DFT results

1. Hf3Nb2O10 (I4/mmm): r2SCAN meta-GGA volume 10.5 Å³/atom
2. Fe1 K2 O7 V2 (P-421m): r2SCAN meta-GGA net magnetic moment 0.33 μB/atom
3. CsPbBrCl2 (P4/mmm), +0.75% uniaxial strain along [001]: DFT (PBEsol) theoretical smallest direct gap 1.515 eV; vs observed: unstrained CsPbBrCl2 (alloy, Pnma): band gap = 2.88 eV
4. h-BN (P63/mmc): rev-vdW-DF2 (remark: without LO-TO splitting) highest zone-center phonon frequency 1346 cm-1; vs observed: highest zone-centre phonon = 1366 cm⁻¹ (hexagonal, AA' stacking, Raman spectroscopy)